Calculated properties

formula; space group; case; theory; volume per atom [Å^3/atom]; observed
hexagonal InBe2N2Cl; P-6m2; -; PET-MAD-S 1.6+D3(BJ) (machine-learned potential); 11.0; -
ZrIr3Si3Ge; Pm; -; PET-MAD-S 1.6 (machine-learned potential); 15.7; -
monoclinic MoW2Ta; P2/m; -; SevenNet-0 (machine-learned potential); 16.6; -
beta-BiI; -; -; PBE+D3(BJ); 39.4; volume 39.78 Å³/atom (diffraction)
Ga4Al3P7; R3m; -; PET-MAD-S 1.6 (machine-learned potential); 20.4; -
tetragonal ZnMg3O4; P4/mmm; -; RPBE+D3; 9.7; -
NiZr; Pm-3m; -; GGA-PBEsol; 15.9; NiZr (Cmcm): volume 16.65 Å³/atom (diffraction)
monoclinic NbTi3O8; P2/m; -; r²SCAN; 10.8; -
orthorhombic PbSrAsI; Pmm2; under 1 GPa; GGA-PBEsol; 42.5; -
Al3InP4; P-43m; -0.5% uniaxial strain along [001]; GGA-PBEsol; 21.6; -
orthorhombic NbZrHf2O8; Cmmm; -; MACE-MPA-0 (machine-learned potential); 12.8; -
elpasolite InAgCs2Cl6; -; -; SevenNet-0+D3(BJ) (machine-learned potential); 29.2; volume 28.68 Å³/atom (213 K, diffraction)
cubic perovskite SnPbO3; -; under 7.5 GPa; MACE-MPA-0 (machine-learned potential); 13.4; SnPbO3 (Fd-3m) at ambient pressure: volume 15.39 Å³/atom (diffraction)
Ba2ZrTiO6; P4/mmm; +0.8% uniaxial strain along [110]; rigid-ion Morse (force field); 13.9; -
rock-salt TiC; -; under 2.5 GPa; GFN1-xTB (tight binding); 9.7; TiC (Fm-3m) at ambient pressure: volume 10.13 Å³/atom (diffraction)
tetragonal AgHfSi2; P4/nmm; -; PET-OMAD-S (machine-learned potential); 16.2; -
inverse spinel Ga2MgO4; Imma; -0.8% axial strain in the [010] direction; GGA-PBE; 10.5; -
rhombohedral ZnSiN2; R3m; -; DFT-LDA; 10.2; -
monoclinic Os4Al13; C2/m; +1.5% axial strain in the [100] direction; PET-OMat-S (machine-learned potential); 15.7; -
monoclinic GeSi5N8; Pm; +1% axial strain in the [010] direction; GFN1-xTB (tight binding); 11.6; -
PbPdO2; Imma; -0.75% uniaxial strain along [001]; GGA-PBE; 15.8; unstrained PbPdO2 (Imma): volume 15.05 Å³/atom (diffraction)
Pb3ZrHfSnO9; Pm; +0.5% uniaxial strain along [100]; PET-OMat-S (machine-learned potential); 14.7; -
rhombohedral Zn4MgO5; R3m; -; rigid-ion Morse (force field); 11.7; -
CuAu-ordered CuInS2; P-4m2; -; r²SCAN; 21.2; CuInS2 (I-42d): volume 21.04 Å³/atom (diffraction)